Calculated properties

SmOF (R-3m) was studied in r2SCAN meta-GGA, where its incompressibility equals 141 GPa.
tetragonal Sn₂TiO₄ (P4₂/mbc) was studied in HSE06 hybrid DFT, where its cell volume per atom equals 15.4 Å³ per atom.
Within r2SCAN meta-GGA, ScAl2 (Cmmm) is found to have a volumetric mass density of 3.04 g cm⁻³, an energy above the convex hull of competing phases of 72 meV per atom, a cohesion energy of 4.20 eV per atom and a density of states at the Fermi level of 0.46 per eV per atom. In experiments on ScAl2 (Fd-3m), the density is 3.017 g/cm³ (X-ray density).
Within r2SCAN meta-GGA, orthorhombic IrBa₆ (Pnma) is found to have a cell volume per atom of 58.6 Å³ per atom.
monoclinic ordered MoTe₀.₅Se₁.₅ (P2₁/m) was studied in r2SCAN+rVV10, where its incompressibility equals 46 GPa.
Within r2SCAN+rVV10, SrCa3 (P63/mmc) is found to have a cohesion energy of 2.14 eV per atom.
SrMgH4 (Cmc21) was studied in r2SCAN meta-GGA, where its incompressibility equals 41 GPa.
Within r2SCAN+rVV10, the (310) surface plane of monoclinic Yb₂LiCl₅ (C2/c) (remark: perhaps lowered by a distortion) is found to have a surface energy per unit area of 0.52 J/m^2.
triclinic nickel metavanadate was studied in r2SCAN+rVV10, where its maximum local moment m_max equals 1.57 μ_B, its saturation magnetic polarisation Js equals 0.00 T and its energy by which FM order is favored over the best competing order equals -2 meV per magnetic atom.
trigonal In₃₆PdTe₁₇Se₁₈ (P3m1) was studied in HSE06 hybrid DFT, where its computed energy gap equals 0.85 eV.
Within r2SCAN+rVV10, a neutral vacant Cu site in monoclinic InMgCuTe₃ (Cm) is found to have a change in net magnetic moment per vacancy of 0.00 μ_B.
The (112) surface plane of tetragonal Pd₆FeMn (P4/mmm) was studied in r2SCAN meta-GGA, where its adsorption energy of intact H₂ (r²SCAN) equals -0.30 eV.
Within r2SCAN+rVV10, cubic BiHg₂Ba (Fm3̄m) is found to have a volumetric mass density of 10.18 g cm⁻³, an energy above the convex hull of competing phases of 29 meV per atom, a cohesion energy of 2.13 eV per atom and a density of states at the Fermi level of 0.64 per eV per atom.
Within r2SCAN meta-GGA, scheelite strontium tungstate is found to have a position of the hole polaron level relative to the valence band edge of 1.78 eV and a STH binding energy of 0.54 eV.
rhombohedral PdZnF₆ (R3̄) was studied in r2SCAN+rVV10, where its shear modulus μ equals 32 GPa and its Young's modulus of elasticity equals 79 GPa.
rhombohedral InBi₃O₆ (R3̄) was studied in HSE06 hybrid DFT, where its formation energy from the elements equals -1.18 eV per atom.
orthorhombic dicalcium silicide was studied in r2SCAN+rVV10, where its cell volume per atom equals 27.2 Å³ per atom.
Within r2SCAN meta-GGA, monoclinic RuTiSr₂O₆ (C2/m) is found to have a formation energy from the elements of -2.77 eV per atom.
Within r2SCAN+U, triclinic Ce₄AgNa₄Rb₇F₂₄ (P1) (remark: the magnetic order is undecided) is found to have a magnetic moment of 0.10 Bohr magnetons per atom.
orthorhombic YSe₃ (Cmcm) was studied in r2SCAN+D4, where its incompressibility equals 53 GPa.
hexagonal SnZnLa (P6₃/mmc) was studied in r2SCAN meta-GGA, where its incompressibility equals 64 GPa.
Within r2SCAN meta-GGA, the (110) surface plane of cubic CdSr (Pm3̄m) (remark: on (110), next to Cd and Sr) is found to have an EFS(CH₄ dissociation, adjacent fragments, r²SCAN) of 0.22 eV.
tetragonal Sr₂TeF₂ (I4/mmm) was studied in an estimate of Ce³⁺'s light (PBEsol ΔSCF and a learned potential's force constants), where its estimated Ce³⁺ Stokes shift equals 0.37 eV and its estimated PL linewidth of each Ce(III) doublet component at T = 300 K equals 234 meV.
Within r2SCAN meta-GGA, orthorhombic Ga₃MnMg₂ (Cmcm) is found to have an elongation of the equilibrium crystal shape of 1.155, a particle flatness (Wulff model) of 1.15, an area fraction of the dominant facet family in the Wulff shape of 31 %, an average surface energy γ_avg of the Wulff particle of 0.93 J/m^2, an energy of formation for a particle 5 nanometres in size of -0.079 eV per atom and a sphericity of the equilibrium crystal shape of 0.95.
Ag2ZnAl (Pmm2) was studied in r2SCAN meta-GGA, where its cell volume per atom equals 16.0 Å³ per atom.
Within r2SCAN meta-GGA, the (201) surface plane of tetragonal NiGdSb₂ (P4/nmm) is found to have a surface energy per unit area of 0.84 J/m^2.
A neutral vacant La site in rhombohedral LaRbSe₂ (R3̄m) was studied in r2SCAN+rVV10, where its change in net magnetic moment per vacancy equals 1 μ_B.
Within r2SCAN meta-GGA, LiGaS2 (Pna21) is found to have a formation energy from the elements of -1.19 eV per atom.
tetragonal NiSi₃P₄ (I4̄2m) was studied in the study of doping limits (r2SCAN, against HSE06's band edges), where its p-type pinning energy relative to the VBM equals -0.92 eV.
orthorhombic Co₂FeB (Pnma) was studied in r2SCAN meta-GGA, where its incompressibility equals 233 GPa.
Within r2SCAN meta-GGA, tetragonal CuRh₅La₈ (I4̄) is found to have a volumetric mass density of 7.63 g cm⁻³, an energy above the convex hull of competing phases of 5 meV per atom, a cohesion energy of 5.10 eV per atom and a density of states at the Fermi level of 0.27 per eV per atom.
Within r2SCAN meta-GGA, orthorhombic HfSc₄N₅ (Immm) is found to have a computed energy gap of 0.00 eV.